* HgHfF6 (Fm-3m): r2SCAN lowest optical phonon at the zone centre (negative if imaginary) -33.07 cm⁻¹
* Bi2 S1 Sb1 (R-3m): r2SCAN volume 28.6 Å³/atom
* Br1 Cl1 I1 La1 (R3m): r²SCAN+D3(BJ) hole mass (harmonic mean over directions) 0.796 m_e
* Al1 O6 Sr2 Ti1 (Fm-3m): PBEsol formation energy -3.03 eV/atom
* CoB (cobalt monoboride) (Pnma), (010) biaxial strain, ε = +1.5%: BLYP density of states within about 0.2 eV of the Fermi level 0.417 states/eV per atom, energy relative to the unstrained cell 4.408 meV/atom, mean in-plane stress, positive in tension 5.835 GPa
* delafossite silver indium oxide, +2% uniaxial strain parallel to [11-20]: PBEsol energy relative to the unstrained cell 2.088 meV/atom, uniaxial stress, positive in tension 2.490 GPa
* Ba2 O5 W1 (Pnma), +2% uniaxial strain parallel to [001]: r2SCAN volume 15.5 Å³/atom
* Ge1 I2 Sr4 Te1 (P2/m): r2SCAN lattice constant a 8.304 Å, lattice constant b 4.744 Å, lattice constant c 8.370 Å, density 4.292 g/cm³, mean distance to the nearest neighbour 3.225 Å, β of the conventional cell 109.2 °
* VSi2 (vanadium disilicide) (Fm-3m): PBEsol calculated band gap 0.00 eV; vs experiment: VSi2 (P6222): band gap 0 eV (a metal, no gap)
* ZnCN2 (zinc cyanamide) (R-3m): r2SCAN mean electron effective mass 0.67 m_e
* Al3 Fe4 (I4/mmm), +3% uniaxial strain parallel to [001]: MEAM (force field) volume 12.7 Å³/atom
* ordered Hg0.5Zn0.5Se (P3m1): PBEsol calculated band gap 0.00 eV
* Lu4CS2 (Cmmm): HSE03 volume 20.8 Å³/atom
* Bi2Ti4O11 (bismuth tetratitanate) (C2/m), -0.5% uniaxial strain parallel to [010]: PET-OMAD-S (machine-learned potential) energy relative to the unstrained cell 0.230 meV/atom, uniaxial stress, positive in tension -1.236 GPa
* Al3 N1 P2 (P6_3mc), under an applied pressure of 5 GPa: HSE06 change in volume -4.227 %
* Ti2S (P63/mmc): LDA density of states within about 0.2 eV of the Fermi level 0.674 states/eV per atom
* Hf2 Se8 Sn1 Zr1 (P3m1), under +2.4% shear between [11-20] and [0001]: r²SCAN+D3(BJ) mean distance to the nearest neighbour 2.681 Å, shortest distance from Sn to its first shell of neighbours 2.693 Å, longest distance from Sn to its first shell of neighbours 2.704 Å
* AlB2 (aluminum diboride) (P6/mmm), -0.5% uniaxial strain parallel to [0001]: r2SCAN density of states within about 0.2 eV of the Fermi level 0.114 states/eV per atom, energy relative to the unstrained cell 0.299 meV/atom, uniaxial stress, positive in tension -2.527 GPa
* VSi2I6 (C2/m): r2SCAN net magnetic moment 0.33 μB/atom
* Ba1 Br4 Ca2 I2 (C2): r2SCAN static dielectric constant 7.5
* B1 Ga3 N1 P3 (Amm2): HSE06 calculated smallest direct gap 0.549 eV
* AlSb (aluminum antimonide) (F-43m), +2% uniaxial strain parallel to [110]: HSE06 calculated band gap 1.62 eV; vs experiment: unstrained AlSb (sphalerite, F-43m): band gap 1.58 eV (300 K, indirect)
* Co (cobalt) (Pm-3n): HSE12 volume 12.0 Å³/atom; vs experiment: Co (Fm-3m): volume 11.13 Å³/atom (291 K, diffraction)
* V4C3 (C2/m): PBEsol phonon-limited resistivity at 300 K 21.0 μΩ cm
* Cu2 Sr1 Te2 (I4/mmm): HSE12s+SOC (remark: doubtful: the cell is unstable against strain in DFT) bulk modulus 47 GPa
* K1 Te2 Tl1 (I4/mcm): HISS volume 35.5 Å³/atom
* Si1 Zn2 (Fm-3m): RPA@r²SCAN formation energy 0.15 eV/atom
* Ga4Se3S5 (P1), -2.4% biaxial strain in the (001) plane: PBEsol volume 22.1 Å³/atom
* ordered Zn0.25Cd0.75S (I-42m): DSH calculated band gap 2.82 eV
* ordered InP0.25Sb0.75 (R3m): HSE06 elastic constant C33 94.01 GPa, elastic constant C44 22.30 GPa, Poisson's ratio (Hill average) 0.280, Vickers hardness (empirical estimate) 3.751 GPa, longitudinal speed of sound in a polycrystal 3.865 km/s, transverse speed of sound in a polycrystal 2.137 km/s
* As2 B2 Ga1 N1 (P3m1), under an applied pressure of 3 GPa: PBE0 calculated smallest direct gap 1.645 eV
* CuAu-ordered GaAlAs2 (P-4m2): PBEsol lowest optical phonon at the zone centre (negative if imaginary) 83.32 cm⁻¹, mean lattice thermal conductivity at 300 K 37.08 W/(m K), lattice thermal conductivity across the c axis at 300 K 38.09 W/(m K), mean lattice thermal conductivity at 300 K with a single isotope of each element 37.58 W/(m K); vs experiment: Al0.5Ga0.5As (alloy, F-43m): thermal conductivity 11 W/(m K) (alloy)